Simulation summary

## TlCdSbBr6 in P312
GGA-PBEsol results
electron effective mass: 1.03 electron masses

## CuSn4 in P3121
PET-OMat-S (machine-learned potential) results
bulk modulus: 46 GPa

## HfTiFe3Sb2 in R3m
revTPSS results
hole mass (harmonic mean over directions): 0.619 m_e
median energy of the optical transitions: 2.299 eV

## Cu2ZnGeTe4 in Ama2, uniaxially strained by -0.75% along [010]
GGA-PBEsol results
volume: 26.6 Å³ per atom

## rock-salt YN in Fm-3m, biaxially strained by -1.5% in the (111) plane, cell otherwise fixed
HSE results
calculated smallest direct gap: 1.419 eV
energy relative to the unstrained cell: 9.179 meV/atom
mean in-plane stress, positive in tension: -6.956 GPa
experimental value: unstrained YN (Fm-3m): smallest direct gap 1.45 eV (powder, optical absorption edge)

## BaSrLaTaO6 in Cm, +3% axial strain along [001] at fixed cross-section
r²SCAN results
calculated smallest direct gap: 4.246 eV

## ordered Sc0.2Al0.4Ga0.4N in Imm2
GGA-PBEsol results
lowest optical phonon at the zone centre (negative if imaginary): 113.8 cm⁻¹

## Ge5Si8C in R3m
r²SCAN results
density of states within about 0.4 eV of the Fermi level: 0.049 states/eV per atom

## Mg2Pd5Ag3Au2 in Cm, pressure: 2.5 GPa
EAM (force field) results
volume: 16.2 Å³ per atom

## Sr2CdH6 in P-3m1
r²SCAN results
electron effective mass: 0.35 electron masses

## Ta3SiC in Cmcm
HSE results
density of states within about 0.2 eV of the Fermi level: 0.326 states/eV per atom

## Hf3SiO8 in I-42m
HSE results
electron effective mass: 1.36 electron masses

## TiCrAs2 in Pmc21
GGA-PBEsol results
density of states within about 0.2 eV of the Fermi level: 0.720 states/eV per atom
spin polarisation near the Fermi level: -9.33 %
largest spin moment on one atom: 1.996 μB

## In2AlSb3 in Cmmm
SevenNet-l3i5 (machine-learned potential) results
energy relative to the I4/mmm order: 8.997 meV/atom

## Ba2PdO3 in Immm
r²SCAN results
formation energy: -2.24 eV per atom

## Ga4NPAs2 in I-42m
PET-OMAD-S (machine-learned potential) results
energy relative to the P-4m2 order: -5.979 meV/atom

## YRh2Zn3 in P6/mmm
r²SCAN results
volume: 16.5 Å³ per atom

## Pd3Se4 in C2/m
PET-MAD-S 1.6 (machine-learned potential) results
volume: 19.8 Å³ per atom

## Zr5Bi in Cmmm
HSE results
density of states within about 0.2 eV of the Fermi level: 0.857 states/eV per atom

## HfFe4Zn2Ge in P4/mmm
r²SCAN results
density of states within about 0.2 eV of the Fermi level: 0.711 states/eV per atom
spin polarisation near the Fermi level: -54.49 %
elastic constant C11: 231.2 GPa
elastic constant C12: 0.59 GPa
elastic constant C13: 102.6 GPa
elastic constant C33: 187.4 GPa

## Rb2LiMnH6 in P-3m1
CAM-B3LYP results
largest spin moment on one atom: 1.722 μB

## Ni2CuGa in P4/mmm
HSE results
remark: without LO-TO splitting
highest zone-center phonon: 271 cm⁻¹

## In3GaAl3As7 in R3m
BEEF-vdW results
remark: doubtful: it includes the strain energy of another functional's geometry
formation energy: -0.31 eV per atom

## ordered Ti0.25Zr0.75SSe in P3m1, uniaxially strained by -1% along [1-100]
r2SCAN+D3(BJ) results
energy relative to the unstrained cell: 0.972 meV/atom
uniaxial stress, positive in tension: -1.259 GPa